According to DFT-PBEsol, CsLi2N (P1) (remark: doubtful) has a mean electronic relative permittivity of 6.971 and a long-wavelength refractive index (mean over directions) of 2.640.
According to DFT-PBEsol, InBPSb (R3m) (remark: doubtful) has a mean electronic relative permittivity of 13.67 and a long-wavelength refractive index (mean over directions) of 3.697.
According to DFT (r2SCAN), CaYAgTe3 (Cmcm) (remark: doubtful) has a mean electronic relative permittivity of 8.449 and a long-wavelength refractive index (mean over directions) of 2.907.
At the r2SCAN+D4 level, CdTe (R3m) (remark: doubtful) shows a mean electronic relative permittivity of 7.412 and a long-wavelength refractive index (mean over directions) of 2.723. Experiment gives CdTe (F-43m) an electronic permittivity of 7.1 and a refractive index of 2.84 (at 1000 nm, 295 K).